Calculated properties

At the HSE level, trigonal Hg2ZnSb2 (P3m1, no. 156) shows a volume of 26.1 Å³ per atom.
Experimentally, Ne (solid, Fm-3m) has an electron mass of 0.5 m_e (from Wannier series of methyl iodide impurity, impurity absorption spectra). According to rSCAN, cubic neon (Ne) (Im-3m, no. 229) has a mean electron effective mass of 0.77 electron masses.
According to LDA, rhombohedral Ag2IrCl6 (R-3, no. 148) has a volume of 20.4 Å³ per atom.
According to PBEsol+DMFT, tetragonal Fe4CoAl5 (P4/mmm, no. 123) has a largest lasting moment of a d shell in the paramagnet of 0.595 μB, a largest instantaneous moment of a d shell of 1.730 μB and a mass enhancement of the quasiparticles of 1.699.
Measurements on CO2 (Pa-3) find a volume of 14.82 Å³/atom (150 K, diffraction). At the rVV10 level, CO2 (Pa-3) shows a volume of 13.9 Å³ per atom.
According to r²SCAN, cubic SrGeS3 (Pm-3m, no. 221) has a density of 3.894 g/cm³, a mean distance to the nearest neighbour of 2.589 Å, a lattice constant a of 4.782 Å and a mean distance from the Ge site to its 6 nearest neighbours of 2.391 Å.
At the rev-vdW-DF2 level, SnAsS3 (R-3) shows a formation energy of -0.23 eV per atom.
At the rev-vdW-DF2 level, trigonal SnPt4S3Se7 (P3m1, no. 156) (under biaxial strain of -0.75% in the (0001) plane) shows a volume of 20.8 Å³ per atom.
According to HSE, Ni2SbPO8 (Imm2) has a net magnetic moment of 0.17 μB per atom.
According to r2SCAN+SOC, Pd4Ag3Al (I4/mmm) has a volume of 15.6 Å³ per atom.
According to r²SCAN, orthorhombic GaAlPSb (Pmc2_1, no. 26) has a volume of 24.5 Å³ per atom.
According to r²SCAN, rhombohedral Ga5N2PAs2 (R3m, no. 160) has a volume of 17.5 Å³ per atom.
According to LDA, rhombohedral Au3TaS3Te (R3m, no. 160) has a volume of 25.3 Å³ per atom.
At the MN15-L level, trigonal Zn6TeS5 (P31m, no. 157) shows a hole mass (harmonic mean over directions) of 0.481 m_e.
According to MS-B86bl, Ti3Sn (Pm-3m) has a density of states within about 0.2 eV of the Fermi level of 1.290 states/eV per atom.
At the GW (G₀W₀@r2SCAN) level, trigonal Pb5Se4Te (P-3m1, no. 164) shows a calculated smallest direct gap of 1.224 eV.
At the GAM level, tetragonal Ba4SnBr10 (I4/m, no. 87) (remark: doubtful) shows a hole mass (harmonic mean over directions) of 1.106 m_e.
As measured, As2O3 (monoclinic, P21/c) has a band gap of 4.0 eV. At the MN12-SX level, monoclinic arsenic trioxide (As2O3) (P2_1/m, no. 11) shows a calculated smallest direct gap of 5.036 eV.
According to GGA-PBEsol, monoclinic Zr4AsSe5 (C2/m, no. 12) (under biaxial strain of -2.4% in the (001) plane) has a density of states within about 0.2 eV of the Fermi level of 0.358 states/eV per atom, an energy relative to the unstrained cell of 12.60 meV/atom and a mean in-plane stress, positive in tension of -3.809 GPa.
At the HSE level, monoclinic Fe2V2O7 (C2/c, no. 15) shows a largest spin moment on one atom of 3.483 μB.
According to HSE, hexagonal In2SnC (P6_3/mmc, no. 194) has a formation energy of 0.68 eV per atom.
According to GGA-PBEsol, orthorhombic SrAg2Sn2 (Pmmn, no. 59) has a formation energy of -0.39 eV per atom.
In experiments on unstrained XeF2 (body-centered tetragonal, I4/mmm), a = 4.315, c = 6.995 Å. In experiments on unstrained XeF2 (solid, I4/mmm), the density is 4300 kg/m³ (298 K). At the HSE06+D3 level, tetragonal xenon difluoride (XeF2) (I4/mmm, no. 139) (under uniaxial strain of -0.75% in the [001] direction) shows a lattice constant a of 4.399 Å, a lattice constant c of 7.097 Å, a density of 4.094 g/cm³, a mean distance to the nearest neighbour of 1.995 Å, a shortest distance from F to its first shell of neighbours of 1.995 Å and a longest distance from F to its first shell of neighbours of 1.995 Å.
Experimentally, LiH2OCl (Cmcm) has a volume of 11.10 Å³/atom (diffraction). According to r²SCAN, orthorhombic LiH2OCl (Pmma, no. 51) has a volume of 11.0 Å³ per atom.